| crystal | space group | functional | remark | result | experimental value |
|---|---|---|---|---|---|
| Fe2GaV3O12 | P-1 | r2SCAN+U | - | calculated least direct gap 2.61 eV | - |
| Ba2In2Si3O10S | Pca21 | hybrid DFT (HSE06) | - | calculated least direct gap 4.49 eV; calculated band gap with spin-orbit coupling 4.43 eV | Ba2In2Si3O10S (orthorhombic): band gap 4.64 eV |
| TaAsO4 | Cc | hybrid DFT (HSE06) | - | calculated least direct gap 4.13 eV; calculated band gap with spin-orbit coupling 4.12 eV | - |
| La2NiO3F2 | C2/c | r2SCAN+U | - | calculated least direct gap 3.37 eV | - |
| NaAlSiTeSe2S | P1 | hybrid DFT (HSE06) | - | calculated least direct gap 2.85 eV; calculated band gap with spin-orbit coupling 2.84 eV | - |
| AgNpO4 | Pbcm | hybrid DFT (HSE06) | - | calculated least direct gap 2.09 eV | - |
| NaCa(BF4)(SO4) | I-4m2 | hybrid DFT (HSE06) | - | calculated least direct gap 7.91 eV | - |
| anti-K2NiF4-type Ca4P2O | - | hybrid DFT (HSE06) | - | calculated least direct gap 2.30 eV | - |
| ordered Hg0.25Zn0.75O | P2_1 | r2SCAN+rVV10 | - | calculated least direct gap 0.92 eV | - |
| AgZn2InTe4 | I-42m | hybrid DFT (HSE06) | - | calculated least direct gap 1.52 eV; calculated band gap with spin-orbit coupling 1.24 eV | - |
| K4CuCl5 | C2/m | r2SCANh | - | calculated least direct gap 4.50 eV; density 2.17 g/cm³; energy above competing phases 24 meV/atom | - |
| 2H-molybdenum ditelluride | - | hybrid DFT (HSE06) | - | calculated least direct gap 1.38 eV; calculated band gap with spin-orbit coupling 1.21 eV | smallest direct gap 1.06 eV (roughly, as the A exciton's energy, at an unstated temperature, by spectroscopic ellipsometry, on exfoliated multilayer flakes), band gap 1.0 eV (2H) |
| BaAl2Se4 | Cccm | hybrid DFT (HSE06) | - | calculated least direct gap 4.13 eV; calculated band gap with spin-orbit coupling 3.88 eV | - |
| SrAl4O6 | P-31c | hybrid DFT (HSE06) | - | calculated least direct gap 4.28 eV | - |
| Sc2Ga4O9 | P-3c1 | hybrid DFT (HSE06) | - | calculated least direct gap 4.54 eV; calculated band gap with spin-orbit coupling 4.54 eV; density 5.36 g/cm³; energy above competing phases 49 meV/atom | - |
| α-cristobalite SiO2 | P41212 | hybrid DFT (HSE06) | - | calculated least direct gap 7.51 eV | SiO2 (P42/mnm): optical gap 8.75 eV (single crystal, 290 K, optical absorption threshold) |
| InV3O9 | C2/c | hybrid DFT (HSE06) | - | calculated least direct gap 4.24 eV | - |
| ordered Ga0.8Al0.2N | I-4 | hybrid DFT (HSE06) | - | calculated least direct gap 3.54 eV; calculated band gap with spin-orbit coupling 3.53 eV | Ga0.8Al0.2N (alloy, P63mc): optical gap 3.88 eV (film, 298 K, n-type, on sapphire, transmission cut-off near 320 nm, optical transmission); Ga0.8Al0.2N (alloy, wurtzite, P63mc): band gap 3.88 eV (film, 295 K, optical transmission) |
| BaCaSn | Pnma | DFT (r2SCAN) | - | calculated least direct gap 0.54 eV; calculated band gap with spin-orbit coupling 0.48 eV | - |
| LiAgSiS3 | P2_1/c | hybrid DFT (HSE06) | - | calculated least direct gap 3.91 eV | - |
| KBaScPoO6 | R-3m | hybrid DFT (HSE06) | - | calculated least direct gap 3.14 eV | - |
| ZrO(OH)2 | P2_1/c | PBE0 | - | calculated least direct gap 6.91 eV; density 4.35 g/cm³; energy above competing phases 65 meV/atom | ZrO(OH)2 (phase not stated): density 3.25 g/cm³ |
| ordered AlAs0.25P0.75 | P-43m | DFT (r2SCAN) | - | calculated least direct gap 1.63 eV | - |
| SbAs3O9 | P2_1/c | HSEsol | - | calculated least direct gap 4.28 eV; calculated band gap with spin-orbit coupling 4.24 eV; density 3.65 g/cm³; energy above competing phases 76 meV/atom | - |
| Sm(CN2)Cl | P21/m | hybrid DFT (HSE06) | 4f levels left out | calculated least direct gap 4.90 eV; calculated band gap with spin-orbit coupling 4.55 eV | - |
| Mg6TiO8 | C2 | hybrid DFT (HSE06) | - | calculated least direct gap 4.86 eV; density 3.61 g/cm³; energy above competing phases 25 meV/atom | - |
| Ba2XeO6 | Fm-3m | hybrid DFT (HSE06) | - | calculated least direct gap 4.00 eV; calculated band gap with spin-orbit coupling 4.01 eV | - |
| Ca2AsI | R-3m | hybrid DFT (HSE06) | - | calculated least direct gap 2.56 eV | - |
| MgZnSi2As4 | I-4 | hybrid DFT (HSE06) | - | calculated least direct gap 1.81 eV; calculated band gap with spin-orbit coupling 1.75 eV; density 4.10 g/cm³; energy above competing phases 12 meV/atom | - |
| Ca2MgTe3 | C2/m | r2SCAN+rVV10 | - | calculated least direct gap 2.64 eV | - |
| La2UO6 | Cc | hybrid DFT (HSE06) | - | calculated least direct gap 3.63 eV | - |
| LaTh2ON3 | Pnma | hybrid DFT (HSE06) | - | calculated least direct gap 2.18 eV; calculated band gap with spin-orbit coupling 1.67 eV | - |